How well do first-principles methods describe MnH2C6O4S (C2/c)?

Volume. Calculations give 12.12 Å³/atom with r2SCAN+rVV10. Experiment gives 12.57 Å³/atom (296 K, diffraction).